crystal & symmetry & case & lab value & functional & remark & result \\
\hline
vanadium(IV) oxide(R) & - & (110) facet, d$_{slab}$ = 6.4 Å & bulk VO2 (monoclinic M): band gap = 0.7 eV (approximate, insulating low-temperature phase) & hybrid DFT (HSE06) & doubtful & computed electronic band gap 1.9 eV \\
La4Bi2AsN2 & C2/m & (010) surface, 8.3 Å film & - & r2SCAN+SOC & doubtful: it includes the strain energy of another functional's geometry & surface energy σ 0.8 J/m^2 \\
NiPdPt$_{6}$Ge$_{4}$ & Pm, no. 6 & - & - & optB88-vdW & - & D(E) averaged from about 0.4 eV below to about 0.4 eV above E$_{F}$ 0.353 states/eV per atom \\
(001)-oriented La$_{8}$Al$_{2}$Ge surface & C2/m, no. 12 & d$_{slab}$ = 6.7 Å & - & HISS & doubtful: it includes the strain energy of another functional's geometry & surface energy σ 0.9 J/m^2 \\
tetragonal strontium zirconium oxide & - & - & SrZrO3 (Pnma): volume = 13.79 Å³/atom (diffraction) & TM & - & volume per atom 14 A^3/atom \\
Ca$_{3}$Au$_{8}$Sn$_{3}$ & P$\bar{1}$, no. 2 & neutral tin on the calcium site (Sn$_{\mathrm{Ca}}$) (next to 12 Au and 4 Sn), pure-element reservoirs, 28-atom supercell & - & DFT-PBEsol & - & E$_{f}$ 2.2 eV \\
Ca6Au5Cu & C2/m & neutral Cu-on-Ca antisite (next to 6 Au and 2 Cu), 36-atom cell, from the pure elements & - & hybrid DFT (HSE06) & doubtful: it includes the strain energy of another functional's geometry & E$_{f}$ 0.9 eV \\
Ni$_{4}$AuAgIn$_{6}$ & P2/m, no. 10 & neutral nickel-site vacancy (V$_{\mathrm{Ni}}$) (site 2 of 4), pure-element reservoirs, 36-atom supercell & - & DFT-PBEsol & - & E$_{f}$ 0.9 eV \\
MoReS$_{4}$ & Cm, no. 8 & ultrathin sheet, 2L & - & vdW-DF2 & doubtful & VBM depth below vacuum 5.0 eV \\
RuSi4P4 & P1 & Al substituting for Si (site 2 of 4), 1 in 16 & - & r2SCAN+rVV10 & - & energy of substitution 0.8 eV \\
(100)-oriented ZrPt$_{2}$Si$_{2}$ surface & P4/nmm, no. 129 & d$_{slab}$ = 5.8 Å & - & DFT-PBEsol & - & computed electronic band gap 0.0 eV \\
SnGe$_{8}$Si$_{3}$ & P3m1, no. 156 & substitutional phosphorus impurity at the germanium site (P$_{\mathrm{Ge}}$) (site 1 of 8), site fraction 1/32 & - & MACE-MPA-0 (machine-learned potential) & - & energy of substitution 0.0 eV \\
wurtz-stannite AgCd$_{2}$GaSe$_{4}$ & Pmn2$_{1}$, no. 31 & neutral silver-site vacancy (V$_{\mathrm{Ag}}$), pure-element reservoirs, 32-atom supercell & - & PET-MAD-S 1.6 (machine-learned potential) & - & E$_{f}$ 0.7 eV \\
(10$\bar{1}$0)-oriented LiYCu$_{2}$P$_{2}$ surface & P$\bar{3}$m1, no. 164 & d$_{slab}$ = 3.4 Å & - & HISS & - & VBM depth below vacuum 4.1 eV \\
(010)-oriented InGaBP$_{3}$ surface & Cm, no. 8 & d$_{slab}$ = 7.3 Å & - & DFT (r2SCAN) & - & surface energy σ 0.7 J/m^2 \\
Ta$_{4}$W & I4/m, no. 87 & - & - & DFT-PBEsol & - & volume per atom 17 A^3/atom \\